Compound & Symmetry & System & Method & Remark & Result & experiment \\
\hline
RuSi & Pnma & on the lattice of PtSi & DFT (LDA) & - & calculated band gap 0.00 eV & unstrained RuSi (P213): band gap = 0.31 eV (activated resistivity) \\
GaCl & C2/m & applied [100]–[010] shear of +1.2% & rVV10 & doubtful: it relaxed to a cell whose proportions differ from the given one's by over 8% & lowest optical phonon at the zone centre (negative if imaginary) 50.46 cm⁻¹ & - \\
In3P2Sb & I-4m2 & at 2 GPa & DFT-r2SCAN & - & change in volume -3.142 % & - \\
pyrochlore Lu2Ge2O7 & Fd-3m & - & DFT-PBEsol & - & calculated smallest direct gap 3.635 eV & - \\
CsRbGa2S4 & C2 & - & DD-r2SCANH+SOC & - & calculated band gap 5.39 eV & - \\
W3SiGe5 & C2 & +5.4% shear strain between [001] and [010] & DFT-r2SCAN & without LO-TO splitting & top optical phonon 357 cm⁻¹ & - \\
zinc-blende GaBi & - & - & mBEEF & - & density of states within about 0.4 eV of the Fermi level 0.116 states/eV per atom & - \\
PtAu2 & I4/mmm & - & AM05 & - & density of states within about 0.2 eV of the Fermi level 0.420 states/eV per atom; mean Fermi velocity 8.211 10⁵ m/s & - \\
InGa5PAs5 & P3m1 & - & DFT-PBEsol & - & energy of formation -0.28 eV per atom & - \\
Ba2SrSO6 & Fm-3m & - & DFT-HSE06 & - & volume 13.6 Å³ per atom & - \\
HfZrSiP & R3m & - & LAK & - & calculated band gap 0.00 eV & - \\
Mg3Te2Se & Immm & - & DFT-HSE06 & - & calculated smallest direct gap 1.136 eV & - \\